intermetallic K2Au3 (space group Immm)
functional: r2SCAN+rVV10
volume: 26.3 Å³/atom
expt.: volume 27.04 Å³/atom (diffraction)

KMn2SbSe (space group I4mm)
functional: r2SCAN+rVV10
density-of-states mass of the electrons: 2.05 mₑ
electron mass in the lightest direction: 1.26 mₑ
electron mass in the heaviest direction: 1.46 mₑ
electrons' distance to the next band at their edge: 0.26 eV
density-of-states mass of the holes: 1.51 mₑ
hole mass in the lightest direction: 0.27 mₑ

BiCd2O2(AsO4) (space group Cmc21)
functional: r2SCAN
density-of-states mass of the electrons: 1.16 mₑ
electron mass in the lightest direction: 0.53 mₑ
electron mass in the heaviest direction: 2.36 mₑ
electrons' distance to the next band at their edge: 1.46 eV
density-of-states mass of the holes: 7.76 mₑ
hole mass in the lightest direction: 1.73 mₑ

intermetallic YThGa4 (space group P6/mmm)
functional: r2SCAN
net moment: 0.00 μB/atom

TiGeO3 (space group R-3)
functional: r2SCAN with independent particles and HSE06's gap, where absorption reaches 1 per μm
remark: by direct transitions alone, 0.48 eV above the indirect gap
photon energy at which absorption reaches 1 per μm: 2.47 eV

Li2PbSiO4 (space group I-42m)
functional: r2SCAN
hole mass in the heaviest direction: 1.99 mₑ
holes' distance to the next band at their edge: 1.43 eV
electrons' least distance to the next band, among the states near their edge: 1.02 eV
holes' least distance to the next band, among the states near their edge: 1.29 eV
distance from the electrons' edge to the other spin's: 0.00 eV
distance from the holes' edge to the other spin's: 0.00 eV

intermetallic Tb2ZnTl3 (space group P3m1)
functional: r2SCAN
volume: 25.1 Å³/atom

S3O8 (space group Cm)
functional: HSE06
calculated least direct gap: 6.61 eV